How well do first-principles methods describe CH7CuN9 (C2/c)?

Volume: calculated: r2SCAN+rVV10 8.89 Å³/atom | experiment: 9.27 Å³/atom (293 K, diffraction)